Calculated properties

Compound	Symmetry	Case	experiment	Theory	Remark	Result
In2AlGaS6	P-6m2	-	-	SevenNet-0 (machine-learned potential)	-	lowest zone-centre optic mode frequency (negative when imaginary) -66.16 1/cm
TaNbSb2	Imm2	-	-	DFT (PBE)	doubtful: it includes the strain energy of another functional's geometry	formation energy from the elements -0.06 eV per atom
InAl2P3	Cmc21	(001) plane strained biaxially by -0.75%	-	CHGNet 0.3.0 (machine-learned potential)	-	average volume per atom 22.1 A^3/atom
Al7P4As2Sb	Cm	-	-	PBE+D3(BJ)	-	directional harmonic mean hole mass ⟨1/mh*⟩⁻¹ 0.355 m₀
Se	Pmc21	at 4 gigapascals	-	DFT (PBE)	doubtful	average Fermi velocity 12.48 10⁵ m/s
Sb2S2Te	I4/mmm	-	-	PBE+D3(BJ)	without LO-TO splitting	ω_max(Γ) 299 1/cm
Tl2As2SnS6	P-3	-	-	PET-MAD-S 1.6 (machine-learned potential)	-	formation energy from the elements -0.42 eV per atom
W2GeSi3	Amm2	(001) plane strained biaxially by -0.75%	-	MACE-MPA-0 (machine-learned potential)	-	average volume per atom 13.8 A^3/atom
PTaO4	Cmcm	-	-	DFT (PBE)	-	bulk modulus 136 GPa
W2SSe2Te	Cm	-	-	rev-vdW-DF2	-	calculated band gap 0.82 eV
Co2AgAl3	Cm	-	-	DFT (PBE)	-	cell length a 9.208 angstrom; unit-cell parameter b 2.829 angstrom; c-axis lattice parameter 6.562 angstrom; ρ 6.232 g/cm^3; nearest-neighbor distance averaged over all atoms 2.463 angstrom; conventional unit cell angle β 107.0 degrees
rock-salt LaS	Fm-3m	at 4.5 GPa	-	AM05	-	DOS near EF (about ±0.2 eV) 0.522 states/eV per atom; average Fermi velocity 7.467 10⁵ m/s
ZrSiO4	F-43m	-1.5% biaxial strain in the (110) plane, other dimensions held	unstrained ZrSiO4 (zircon, tetragonal, I41/amd): highest zone-centre phonon = 1008 cm⁻¹ (Raman spectroscopy)	SevenNet-0 (machine-learned potential)	without LO-TO splitting	ω_max(Γ) 1087 1/cm
CaOsS3	I4/mcm	-	-	TPSS	doubtful: it includes the strain energy of another functional's geometry	formation energy from the elements -0.66 eV per atom
MgGe2TeO6	Fm-3m	-	-	SevenNet-l3i5 (machine-learned potential)	-	average volume per atom 11.9 A^3/atom
TiWO5	I4mm	at 6 gigapascals	-	DFT-LDA	doubtful	nearest-neighbor distance averaged over all atoms 1.821 angstrom
In4TeSeS2	P3m1	-	-	PBEsol0	-	calculated band gap 1.08 eV
CuSn2	I4/mmm	-	-	DFT (PBEsol)	-	DOS near EF (about ±0.2 eV) 0.386 states/eV per atom; average Fermi velocity 9.863 10⁵ m/s
HfSnSi2O8	I-4m2	(001) plane strained biaxially by -1.5%	-	DFT (PBEsol)	-	avg. in-plane stress (+ = tension) -5.980 GPa
cubic SrRuO3	-	-	SrRuO3 (Pnma): ordered moment = 1.4 μB (for Ru, neutron powder diffraction)	WC	doubtful	DOS near EF (about ±0.2 eV) 0.583 states/eV per atom; maximum spin magnetic moment on a single atom 0.961 μ_B
SnWO5	Cc	under uniaxial strain of -3% in the [010] direction	-	DFT (PBEsol)	doubtful	conduction-band effective mass 1.38 m₀
L21 MnFe2Si	-	-	-	DFT (PBE)	-	DOS near EF (about ±0.2 eV) 1.018 states/eV per atom; average Fermi velocity 1.277 10⁵ m/s; spin polarization near EF 97.77 %; maximum spin magnetic moment on a single atom 2.441 μ_B
W5MoN6	P-6m2	at 20 GPa	-	DFT-LDA	-	average volume per atom 9.5 A^3/atom
C15 LaNi2	Fd-3m	-	volume = 16.56 Å³/atom (diffraction)	PET-OMAD-S (machine-learned potential)	-	average volume per atom 15.8 A^3/atom